Compound & Space group & System & observed & Method & Calculated E$_{gap}$ [eV] \\
\hline
SrCo$_4$Ge$_6$ & - & (001)-cut slab, ca. 8 Å thick, in the ordered crystal's own setting, outermost Ge sites occupied by Pb & - & vdW-DF-cx & 0.00 \\
(111)-oriented Co$_3$Ni surface & Pm$\bar{3}$m, No. 221 & 4.0 Å thick film & - & HSE & 0.00 \\
Ti$_6$N$_2$O & P$\bar{3}$1m, No. 162 & - & - & r²SCAN & 0.00 \\
(010)-oriented Cu$_3$AsTe$_4$ surface & Pmn2$_1$, No. 31 & 14.3 Å thick film & - & HSE & 0.00 \\
Ta4SnC2As & P-6m2 & - & - & HISS & 0.00 \\
ReVW$_{2}$S$_{8}$ & Imm2 & - & - & HSE06+D3(BJ) & 0.95 \\
Zr4ZnGa & P4/mcc & - & - & r²SCAN+SOC & 0.00 \\
(010)-oriented Y$_3$Ag$_2$Si$_4$ surface & C2/m, No. 12 & 6.3 Å thick film & - & HSE & 0.00 \\
YClBr$_2$ & C2/m, No. 12 & 2D form, 2 layers thick & - & HSE06+D3(BJ) & 5.26 \\
V2Mo3Cr4 & P-3m1 & (10-10) surface, 14.5 Å film & - & r²SCAN+rVV10 & 0.00 \\
Fe$_2$Pd$_6$Au & Fmmm, No. 69 & - & - & HSE & 0.00 \\
(10$\bar{1}$0)-oriented Au$_2$Sn$_3$ surface & R$\bar{3}$c, No. 167 & 8.4 Å thick film & - & GGA-PBEsol & 0.00 \\
(110)-oriented CoNi$_2$Cu surface & P4/mmm, No. 123 & 7.0 Å thick film & - & DFT-LDA & 0.00 \\
Y$_3$Sc$_3$In$_2$N$_8$ & P2/m, No. 10 & - & - & DSH & 2.02 \\
WSSe & Pnnm, No. 58 & 2D form, 3 layers thick & WSSe (P3m1): optical gap 1.89 eV (film, 1 layer, 4 K, reflectance contrast and photoluminescence) & mTASK & 1.61 \\
scandium oxide bromide & Pmmn, No. 59 & 2D form, 2 layers thick & - & HSE06+D3(BJ) & 4.80 \\
Pt2S3Se & P2/m & sheet, 1 layer & - & HSE06+D3 & 2.46 \\
(11$\bar{2}$0)-oriented BaSrPt$_2$Ga$_2$ surface & P$\bar{3}$m1, No. 164 & 6.5 Å thick film & - & GGA-PBEsol & 0.00 \\
(11$\bar{2}$0)-oriented ordered Cd$_{0.8}$Zn$_{0.2}$S surface & R3m, No. 160 & 8.1 Å thick film & - & HSE & 2.76 \\
CdSnAt$_4$ & P2$_1$/m, No. 11 & - & - & DD-r²SCANH & 1.81 \\
(100)-oriented Ti$_2$Te$_3$ surface & C2/m, No. 12 & 6.0 Å thick film & - & HISS & 0.60 \\
Ba$_7$SrPd$_2$Au$_6$ & Fmm2, No. 42 & - & - & GGA-PBEsol & 0.00 \\
Ti5Ru6Al & Immm & (001) surface, 6.4 Å film & - & GGA-PBEsol & 0.00 \\
Cu$_2$ZnIn$_2$Se$_2$S$_3$ & Cm, No. 8 & - & - & r²SCAN0 & 1.70 \\